Computed values

[r2SCAN+rVV10] PbZnTe2 (Amm2, #38): formation energy from the elements = -0.24 eV atom⁻¹
[HSEsol] CH3Cl (P21/c, #14): average electron effective mass = 2.22 mₑ
[r2SCAN+SOC] CrMoRu6 (P-6m2, #187), +1% uniaxial strain along [11-20]: calculated bandgap = 0.00 eV
[PET-MAD-S 1.6+D3(BJ) (machine-learned potential)] C6H5N3OS (P21, #4), at 6 GPa: min. optical phonon freq. at Γ (imag. as negative) = 57.60 cm⁻¹
[hybrid DFT (HSE06)] Zr2Ti2Fe2As3 (Amm2, #38): calculated bandgap = 0.00 eV
[HSE12] Hf3Pd4Si4 (Immm, #71): mean density of states in a window of roughly ±0.4 eV centred on EF = 0.195 states/eV per atom
[hybrid DFT (HSE06)] Pt2CoAl4 (P4/mmm, #123): min. optical phonon freq. at Γ (imag. as negative) = 106.7 cm⁻¹
[DFT (PBEsol)] Au6InSb (Pmm2, #25), +1.5% uniaxial strain along [100]: volume = 18.4 Å³ per atom
[DFT (r2SCAN)] Cs2CaMn2Te4 (C2/m, #12): calculated smallest direct gap = 2.181 eV
[DFT (PBEsol)] Li3LaAs2 (P-3m1): formation energy from the elements = -1.03 eV atom⁻¹
[DFT (LDA)] La2InO2 (I4/mmm, #139), +1.6% biaxial strain in the (001) plane, other dimensions held (remark: doubtful: the average over energy may be far from the value at the Fermi level itself, and can even change the other way): mean density of states in a window of roughly ±0.2 eV centred on EF = 0.898 states/eV per atom
[vdW-DF-cx] LiCu7O4 (C2/m, #12): average electron effective mass = 1.96 mₑ
[PET-MAD-S 1.6 (machine-learned potential)] NaAg3HfTe4 (P-43m): volume = 32.6 Å³ per atom
[DFT (PBEsol)] Co3GaAl2In (C2/m, #12), -4.5% biaxial strain in the (001) plane, other dimensions held: mean density of states in a window of roughly ±0.2 eV centred on EF = 0.531 states/eV per atom, spin polarisation in the vicinity of the Fermi level = -1.83 %, highest spin magnetic moment among all atomic sites = 0.246 μB, mean in-plane stress σ∥ (positive = tensile) = -22.16 GPa
[SevenNet-l3i5 (machine-learned potential)] Y3SiN (Pm-3m, #221): longitudinal acoustic velocity (polycrystalline average) = 5.105 km s⁻¹, transverse acoustic velocity vT in polycrystalline form = 2.901 km s⁻¹, θD from the mean sound velocity = 347.2 K
[PET-OMat-S (machine-learned potential)] K2CaMnV2O8 (P-3m1): min. optical phonon freq. at Γ (imag. as negative) = -54.49 cm⁻¹
[DFT (LDA)] CaLa2Zn6 (P6/mmm, #191), +1.5% uniaxial strain along [0001]: mean density of states in a window of roughly ±0.2 eV centred on EF = 0.881 states/eV per atom
[DFT (PBEsol)] Ta2W4Mo (R-3m), +2.4% uniaxial strain along [0001]: volume = 16.3 Å³ per atom
[MACE-MPA-0 (machine-learned potential)] Hf2TaWCr8 (P-4m2, #115): volume = 14.3 Å³ per atom
[DFT (PBEsol)] KInCl3 (R3) (remark: without LO-TO splitting): highest-frequency Γ mode without LO–TO splitting = 248 cm⁻¹
[DFT (PBEsol)] CsCl-type ScZn: volume = 18.0 Å³ per atom [expt.: volume = 18.80 Å³/atom (diffraction)]
[DFT (PBEsol)] Y4Co2InGa3 (Cm): volume = 20.4 Å³ per atom
[DFT (LDA)] CaPtGe2 (R-3m, #166): volume = 19.1 Å³ per atom
[r2SCAN+D3(BJ)] dimorphite (tetraarsenic trisulfide), at 1.5 GPa: average electron effective mass = 0.92 mₑ